First-principles data

## Y4FeRuCo2 in Pm, -0.75% biaxial strain in the (010) plane
hybrid DFT (HSE06) results
calculated band gap: 0.00 eV

## titanium monoselenide in P-6m2, in the ZrSe lattice
DFT (LDA) results
N(E) within ~0.2 eV of EF: 0.298 states/eV per atom
average vF: 1.907 10⁵ m/s

## HZn2PSe5 in P-1
DFT (r2SCAN) results
calculated smallest valence-to-conduction band gap at the same k-point: 2.138 eV

## C3H5AuFN in P21/m
rVV10 results
hole effective mass (harmonic mean over directions): 2.185 m₀

## CO2 in Pa-3, +3% uniaxial strain along [110]
HLE17 results
calculated smallest valence-to-conduction band gap at the same k-point: 8.419 eV

## Mn2Hg2SeTe3 in P3m1
hybrid DFT (HSE06) results
magnetic moment per atom: 1.25 μB per atom

## AuSbS in C2/m
hybrid DFT (HSE06) results
N(E) within ~0.2 eV of EF: 0.159 states/eV per atom

## V8O15 in P-1, +0.75% uniaxial strain along [010]
DFT-PBEsol results
average volume per atom: 9.8 Å³/atom
observed: unstrained V8O15 (P-1): volume = 9.90 Å³/atom (diffraction)

## LaLu2TaO7 in Cmcm
DFT (r2SCAN) results
calculated smallest valence-to-conduction band gap at the same k-point: 4.145 eV

## Ti2Cu3 in I4/mmm, +2.25% shear strain between [001] and [100]
vdW-DF-C09 results
calculated band gap: 0.00 eV

## SnGe in C2/m, (010) plane strained biaxially by -3.6%, remaining dimensions unchanged
revTPSS results
remark: doubtful
average vF: 9.488 10⁵ m/s

## CrMoC2 in P-6m2
DFT-PBEsol results
remark: without LO-TO splitting
top zone-centre optical mode: 727 1/cm

## LiTiPt2 in P4/mmm
PBEsol+DMFT results
largest screened d-shell local moment in the paramagnetic phase: 0.136 μ_B
largest unscreened (instantaneous) d-shell local moment: 1.551 μ_B
quasiparticle mass renormalisation: 1.107

## MnRu2Ga in R-3m, +0.75% (10-10) biaxial strain
hybrid DFT (HSE06) results
average volume per atom: 13.5 Å³/atom

## MgCd2ZnSe4 in P-42m
DFT-PBEsol results
average volume per atom: 26.2 Å³/atom

## Y4Pt3Ga in Pmm2, +1% (001) biaxial strain
DFT (r2SCAN) results
lattice constant a: 3.855 Å
lattice parameter b: 4.458 Å
c-axis lattice parameter: 10.57 Å
ρ_calc: 9.238 g cm⁻³
average distance from each atom to its closest neighbor: 2.867 Å
shortest Ga–neighbor distance in the first coordination shell: 2.759 Å

## Na3TaSe4 in I-42m
PET-OMAD-S (machine-learned potential) results
bulk modulus K: 20 GPa

## C7H10O5 in P1, external pressure of 3 GPa
rVV10 results
remark: without LO-TO splitting
top zone-centre optical mode: 3095 1/cm

## Co5GaC2 in Immm, +1% (001) biaxial strain
DFT-PBEsol results
remark: doubtful
spin polarization near the Fermi level: -9.73 %

## TaMnNi5Rh in Pmmm
DFT (r2SCAN) results
lattice constant a: 3.657 Å
lattice parameter b: 5.136 Å
c-axis lattice parameter: 5.166 Å
ρ_calc: 10.82 g cm⁻³
average distance from each atom to its closest neighbor: 2.531 Å
shortest Mn–neighbor distance in the first coordination shell: 2.568 Å

## FeNi3 in P4/mmm
PET-OMat-S (machine-learned potential) results
remark: not the ground state
average volume per atom: 11.0 Å³/atom
observed: FeNi3 (Pm-3m): volume = 11.14 Å³/atom (diffraction)

## Ir6Cu3AlIn2 in C2/m
PET-OMat-S (machine-learned potential) results
Hill-averaged shear modulus GH: 64.14 GPa
Young's modulus E in the Hill approximation: 172.8 GPa
Voigt-Reuss-Hill Poisson ratio ν_VRH: 0.347
aggregate compressional wave velocity VP: 4.282 km s⁻¹
S-wave velocity of the polycrystalline material: 2.074 km s⁻¹
Debye temperature from elastic wave velocities: 282.3 K

## Rb2PdNiH6 in P-3m1
DFT-PBEsol results
lowest optical-branch frequency at the BZ center (negative for an imaginary mode): 46.58 1/cm

## C16H4F6P2S2 in P-1
r2SCAN+D3(BJ) results
bulk modulus K: 14 GPa